Simulation summary

| compound | space group | system | theory | remark | result | experiment |
|---|---|---|---|---|---|---|
| AlB2-type titanium diboride | - | La_Ti, 1 in 8 | HSE06 | - | density of states within about 0.4 eV of the Fermi level 0.120 states/eV per atom | - |
| MgY₂HfO₆ | #146 | S_O (site 1 of 2), 1 in 24 | r2SCAN | doubtful: two programs disagree under PBEsol | substitution energy 4.17 eV | - |
| Cu₂HgSnS₂Se₂ | #42 | Cl_Se, 25% Cl | PBEsol+D3(BJ) | doubtful: the moment doesn't fit the electron count, so bands are partly filled on this k-mesh | net spin moment of the cell 0.847 μB; largest spin moment on one atom 0.162 μB | - |
| ThAu₂Si₂ | #139 | - | PET-OMat-S (machine-learned potential) | - | energy of formation -0.57 eV per atom | - |
| Ag₂HgGeSe₃Te(010) surface | #8 | 8.4 Å film | LDA | doubtful: it includes the strain energy of another functional's geometry | surface energy 0.43 J/m² | - |
| In₂AlAsSb₂(100) surface | #119 | 4.4 Å film | HSE06 | - | surface energy 0.42 J/m² | - |
| Co₄Se₄BrCl₃ | #1 | - | SCAN+rVV10 | doubtful: it includes the strain energy of another functional's geometry | energy of mixing from CoSeBr and CoSeCl in the C2/m structure 1.795 meV/atom | - |
| hexagonal perovskite barium nickel trioxide | - | vanadium replacing Ni, 1 in 6 | LDA+U | - | net spin moment of the cell 1 μB; largest spin moment on one atom 0.529 μB | - |
| CaCu2O3 | Pmmn | (100) surface, 8.1 Å film | SG4 | - | electron affinity 3.67 eV | - |
| ordered Sr₀.₂₅Ca₀.₇₅Zn₂ | #156 | Hᵢ[0], 36-atom cell | HSE03 | - | density of states within about 0.4 eV of the Fermi level 0.383 states/eV per atom | - |
| LaFe | R-3m | - | r2SCAN | doubtful: it relaxed to a cell whose proportions differ from the given one's by over 8%; without LO-TO splitting | top optical phonon 229 cm⁻¹ | - |
| Mg₂MnSe₃(100) surface | #44 | 6.3 Å film | PBEsol+DMFT | not the ground state | largest lasting moment of a d shell in the paramagnet 4.831 μB; largest instantaneous moment of a d shell 4.849 μB | - |
| BaCu₄O₄ | #125 | La_Ba, 1 in 4 | r2SCAN | - | lattice constant a 6.300 Å; lattice constant c 6.451 Å; mean distance from the doped site to its 8 nearest neighbours 2.551 Å; change in volume per atom -3.942 % | - |
| HfSnS₂Te₂ | #156 | Cl_Te (site 4 of 4), 1 in 12 | r²SCAN+D3(BJ) | - | lattice constant a 3.810 Å; lattice constant c 25.51 Å; mean distance from the doped site to its 3 nearest neighbours 2.669 Å; change in volume per atom -0.715 % | - |
| beta-copper(I) gallium oxide | - | Ge_Ga, 1 in 8 | HSE06 | - | theoretical widest gap near the Fermi level 0.548 eV; theoretical gap between filled and empty levels 0.000 eV | undoped CuGaO2 (Pna21): band gap = 1.47 eV (powder, diffuse reflectance absorption edge) |
| SrMg2YAu4 | R-3m | neutral Mg vacancy, 32-atom cell, from the pure elements | HSE06 | doubtful: it includes the strain energy of another functional's geometry | defect formation energy 1.36 eV | - |
| ordered AlAs₀.₂Sb₀.₈ | #44 | - | HSE06 | - | lattice constant a 4.295 Å; lattice constant b 21.48 Å; lattice constant c 6.061 Å; density 4.139 g/cm³; mean distance to the nearest neighbour 2.590 Å; shortest distance between two atoms 2.481 Å | - |
| SrMg₄Pd₂ | #136 | v_Pd[0], 28-atom cell, from the pure elements | PBEsol | - | defect formation energy 1.76 eV | - |
| Li₄Ca₃Si₂N₆ | #12 | Si_Li[0], 30-atom cell, from the pure elements | r²SCAN+D3(BJ)-ATM | doubtful: it includes the strain energy of another functional's geometry | defect formation energy 4.14 eV | - |
| LiAlO2 | I41/amd | Zn substituting for Al, 1 in 10 | mBJ | - | net spin moment of the cell 1 μB; largest spin moment on one atom 0.260 μB | - |
| NdAsO4 | I41/a | (001) surface, 8.6 Å film | PBEsol | - | surface energy 0.70 J/m² | - |
| CaMgPd(100) surface | #62 | 14.5 Å film | PBEsol | - | work function 3.83 eV | - |
| W₂Al(11-20) surface | #164 | 8.9 Å film | HSE06 | doubtful: it includes the strain energy of another functional's geometry | surface energy 2.79 J/m² | - |
| Hf₂PtS₆ | #164 | I_S (site 3 of 3), 1 in 24 | optB86b-vdW | doubtful: it includes the strain energy of another functional's geometry | substitution energy 0.88 eV | - |